DFT results

GGA-PBEsol gives In2HfCl2Br4 (C2/m) a formation energy of -1.3 eV/atom. LDA (VWN) gives AlMn2Mo (Fm-3m) a net magnetic moment of 0.0 μB/atom. r²SCAN gives Be2Mg2Se3Te (R3m) (uniaxial [1-100] strain of -1%) a static dielectric constant of 9. EAM (force field) gives Ta2Mo (Cmcm) a volume of 17 Å³/atom. optB86b-vdW predicts that PtS4Zr (Cm) has a density of states within about 0.2 eV of the Fermi level of 0.358 states/eV per atom. vdW-DF2 predicts that Ba2MgO6Sb (Fm-3m) (remark: without LO-TO splitting) has a highest zone-center phonon frequency of 613 cm-1. MACE-MPA-0 (machine-learned potential) gives Lu2AuO2 (I4/mmm) (remark: doubtful: it relaxed to a cell whose proportions differ from the given one's by over 8%) a shear modulus (Hill average) of 23.47 GPa, a Young's modulus (Hill average) of 63.25 GPa, an elastic constant C11 of 133.3 GPa, an elastic constant C12 of 54.67 GPa, an elastic constant C13 of 40.77 GPa and an elastic constant C33 of 95.31 GPa. r²SCAN predicts that CoPt2Al4 (R-3m) (+1.2% biaxial strain in the (0001) plane) has a volume of 15 Å³/atom. r²SCAN predicts that MgGeSb2 (I-42d) has a density of 4.495 g/cm³, a mean distance to the nearest neighbour of 2.697 Å, a lattice constant a of 6.428 Å, a lattice constant c of 12.18 Å and a mean distance from the Sb site to its 4 nearest neighbours of 2.737 Å. SCAN predicts that Ni3Sn-type Mn3Sn has a density of states within about 0.2 eV of the Fermi level of 0.833 states/eV per atom, a spin polarisation near the Fermi level of -54.18 % and a largest spin moment on one atom of 3.719 μB. Experiment gives Mn3Sn (P63/mmc) an ordered moment of 3 μB (hexagonal, AB-stacked breathing kagome, for Mn, neutron diffraction). HSE predicts that CuPtY2 (Fm-3m) (with the lattice vectors of Y2PtAg) has a density of states within about 0.2 eV of the Fermi level of 0.495 states/eV per atom and a mean Fermi velocity of 7.279 10⁵ m/s. PET-OMAD-S (machine-learned potential) gives Rh3Ru (Pmmm) a shear modulus (Hill average) of 189.8 GPa, a Young's modulus (Hill average) of 466.8 GPa, a Poisson's ratio (Hill average) of 0.230, a longitudinal speed of sound in a polycrystal of 6.538 km/s, a transverse speed of sound in a polycrystal of 3.872 km/s and an elastic Debye temperature of 537.0 K. Experimentally, Rh0.75Ru0.25 (alloy, Fm-3m) has a Debye temperature of 396.9 K (calorimetric, from 1.4 to 4.2 K data, low-temperature specific heat). GGA-PBEsol predicts that AlGaHf (Pmma) has a volume of 17 Å³/atom. WC predicts that Cu4MgSn (F-43m) has a density of states within about 0.2 eV of the Fermi level of 0.149 states/eV per atom. HSE predicts that BC3Sc3 (P4/mmm) has a volume of 12 Å³/atom. MACE-MPA-0 (machine-learned potential) predicts that TaCu2 (P6/mmm) has a shear modulus (Hill average) of 67.34 GPa, a Young's modulus (Hill average) of 180.8 GPa, an elastic constant C11 of 309.3 GPa, an elastic constant C12 of 136.2 GPa, an elastic constant C13 of 130.5 GPa and an elastic constant C33 of 307.1 GPa.